[DFT (PBEsol)] BaSi2 (barium silicide) in P6/mmm (remark: without LO-TO splitting): maximum zone-center phonon frequency (no LO-TO splitting) = 439 cm-1 [observed: BaSi2 (orthorhombic, Pnma): highest zone-centre phonon 486 cm⁻¹ (film, Raman microscopy)]
[DFT (PBEsol)] ordered CdS0.5Te0.5 in P3m1 (remark: without LO-TO splitting): maximum zone-center phonon frequency (no LO-TO splitting) = 258 cm-1